DFT results

Task: estimate the rVV10 result for HfSSe [#11].
Answer: average volume per atom 24.4 A^3/atom

Task: estimate the DFT-PBEsol result for LaCoP [#109] (+0.8% biaxial strain in the (001) plane) (remark: without LO-TO splitting).
Answer: maximum zone-center phonon frequency (no LO-TO splitting) 319 cm^-1

Task: estimate the DFT-HSE06 result for Ta2VCrCo2 [C2/m] (remark: without LO-TO splitting).
Answer: maximum zone-center phonon frequency (no LO-TO splitting) 356 cm^-1

Task: estimate the DFT-PBEsol result for ZnMoN<sub>2</sub> [#194].
Answer: elastic tensor component C<sub>33</sub> 479.5 GPa, elastic tensor component C<sub>44</sub> 61.46 GPa, polycrystalline Poisson's ratio ν (Hill average) 0.318, v<sub>L</sub> (polycrystal) 7.247 km/s, isotropic aggregate V<sub>S</sub> 3.744 km/s and Debye temperature derived from elastic moduli 586.2 K

Q: What does optB88-vdW give for fluorite-type nickel disilicide (+4.5% shear strain between [110] and [001]) (remark: without LO-TO splitting)?
A: The maximum zone-center phonon frequency (no LO-TO splitting) is 317 cm^-1.

Task: estimate the DFT-r2SCAN result for ordered PbSnS<sub>0.5</sub>Se<sub>1.5</sub> [#25] (-0.75% uniaxial strain along [010]).
Answer: energy relative to the unstrained structure 0.646 meV/atom and σ (uniaxial, tension positive) -1.001 GPa

Q: What does DFT-r2SCAN give for LuY<sub>3</sub>Ag<sub>2</sub> [#123]?
A: The ρ<sub>0λ</sub> along c is 43.13 10⁻¹⁶ Ω m².

Task: estimate the PET-OMat-S (machine-learned potential) result for Ti2Pt3 [I4/mmm].
Answer: average volume per atom 15.5 A^3/atom

Q: What does r2SCAN+D3(BJ) give for Hf<sub>2</sub>SnS<sub>6</sub> [#12]?
A: The harmonic mean of the directional hole effective masses is 0.940 m0.

Q: What does DFT-PBEsol give for Ba<sub>3</sub>HgN<sub>2</sub>O [#123]?
A: The average volume per atom is 22.4 A^3/atom.

Task: estimate the SevenNet-l3i5 (machine-learned potential) result for K4Pd2S5O [Cm].
Answer: shear modulus (VRH average) 8.74 GPa, E<sub>Hill</sub> 24.42 GPa, ω<sub>max</sub>(Γ) of the simulation cell 386.0 cm^-1, excess enthalpy over a mechanical mixture of C2/m K<sub>2</sub>PdO<sub>3</sub> and C2/m K<sub>2</sub>PdS<sub>3</sub> 43.69 meV/atom, polycrystalline Poisson's ratio ν (Hill average) 0.398 and v<sub>L</sub> (polycrystal) 3.914 km/s

Task: estimate the DFT-PBEsol result for ordered Ta<sub>0.5</sub>Nb<sub>2.5</sub>In [#139].
Answer: elastic tensor component C<sub>33</sub> 199.4 GPa, elastic tensor component C<sub>44</sub> 77.26 GPa, polycrystalline Poisson's ratio ν (Hill average) 0.317, v<sub>L</sub> (polycrystal) 4.982 km/s, isotropic aggregate V<sub>S</sub> 2.579 km/s and Debye temperature derived from elastic moduli 325.8 K

Task: estimate the DFT-PBEsol result for ordered In<sub>0.75</sub>Al<sub>0.25</sub>P [#121] (-2.4% biaxial strain in the (100) plane) (remark: doubtful).
Answer: static relative permittivity 12.8

In the lab, unstrained BN (P63/mmc) shows a volume of 9.04 Å³/atom (diffraction).
Q: What does rev-vdW-DF2 give for hexagonal boron nitride (+2.4% biaxial strain in the (0001) plane)?
A: The average volume per atom is 9.4 A^3/atom.

Q: What does DFT-PBEsol give for Ti<sub>8</sub>Mo<sub>2</sub>NiPt [#139] (-1.5% biaxial strain in the (100) plane)?
A: The average volume per atom is 15.1 A^3/atom.

Experiment gives Ag2ZnSiS4 (Pc) an optical gap of 3.28 eV (at an unstated temperature, by diffuse reflectance spectroscopy).
Task: estimate the r2SCAN+D3(BJ)-ATM result for kesterite Ag<sub>2</sub>ZnSiS<sub>4</sub>.
Answer: computed min. direct gap 2.325 eV